Simulation summary

[HSE06] Tl2Ta3NbO11 (C2/c): calculated energy band gap = 2.89 eV
[HSE06] ordered Mg0.5Hg0.5Sb2 (F222, no. 22): calculated energy band gap = 0.49 eV
[r²SCAN0] Rb2KBa2W2O8(AsO4) (P-1, no. 2): calculated energy band gap = 6.58 eV
[r2SCAN] RbInSn3Ge2 (Cmc2_1, no. 36): calculated energy band gap = 0.00 eV
[r²SCAN+D4] 1T-TiTe2 (P-3m1): calculated energy band gap = 0.00 eV; vs experiment: band gap 0 eV (metallic, no gap)
[HSE06] Fe2Ga3N5 (Cmc2_1, no. 36): calculated energy band gap = 2.73 eV
[r²SCANh] CaSn3S4 (R3): calculated energy band gap = 1.58 eV
[HSE06] pyrite PtP2: calculated energy band gap = 1.80 eV
[HSE06] K2BaPdV2O8 (P-1, no. 2): calculated energy band gap = 3.37 eV
[HSE06] RbTlO2 (R-3m, no. 166): calculated energy band gap = 2.03 eV
[r2SCAN] Ba3Bi4O12 (P4/mmm, no. 123): calculated energy band gap = 0.00 eV
[HSE06] Li3La3Bi4 (I-43d, no. 220): calculated energy band gap = 0.57 eV
[HSE06] KMgHF2 (P4/mmm): calculated energy band gap = 7.28 eV
[DD-r²SCANH with spin-orbit coupling] Cu2ZnHfTe4 (P-42m, no. 111): calculated energy band gap = 2.19 eV
[HSE06] AgCd2InS4 (I-4, no. 82): calculated energy band gap = 1.72 eV
[G0W0 with spin-orbit coupling] AgHg2AlTe4 (I-42m, no. 121): calculated energy band gap = 0.78 eV
[PBEsol] CaRu4B4 (P4_2/n, no. 86): calculated energy band gap = 0.00 eV
[HSE06] NaCa3Gd4Ti3Ta4NbO28 (P1): calculated energy band gap = 4.49 eV
[HSE06] hexagonal MnTe: calculated energy band gap = 1.32 eV; vs experiment: band gap 1.3 eV (NiAs type, bulk crystal)
[HSE06] 2H-WSeS: calculated energy band gap = 1.46 eV; vs experiment: WSeS (P3m1): optical gap 1.89 eV (film, 1 layer, 4 K, reflectance contrast and photoluminescence)
[an optimally tuned hybrid with spin-orbit coupling] ZrMo8O26 (P-1, no. 2): calculated energy band gap = 3.12 eV
[HSE06] Li2In3Si2Sb (Imm2): calculated energy band gap = 0.77 eV
[HSE06] CdGe2Se (Pmn2_1, no. 31): calculated energy band gap = 0.73 eV
[r2SCAN] KCaWReO8 (I-4, no. 82): calculated energy band gap = 3.63 eV
[r²SCAN+rVV10] Cs2GeTe3 (C2/m): calculated energy band gap = 0.94 eV
[HSE06] FeB4 (P42/nmc): calculated energy band gap = 2.41 eV; vs experiment: FeB4 (Pnnm): band gap 0 eV (a metal, no gap)
[GW (G0W0 from r²SCAN)] SiC (Pbca, no. 61): calculated energy band gap = 3.86 eV; vs experiment: SiC (hexagonal, P63mc): band gap 2.86 eV (single crystal)
[HSE06] ZnGeTe2 (P3m1, no. 156): calculated energy band gap = 1.54 eV
[HSE06+D3] ordered RbNaSnSbBr0.5Cl0.5 (R3m, no. 160): calculated energy band gap = 1.03 eV
[HSE06] Pb2ZnO3 (Cmc2_1, no. 36): calculated energy band gap = 3.61 eV
[HSE06] LiZnInN2 (I212121): calculated energy band gap = 1.06 eV
[r2SCAN] ScZrNb13 (I4mm, no. 107): calculated energy band gap = 0.00 eV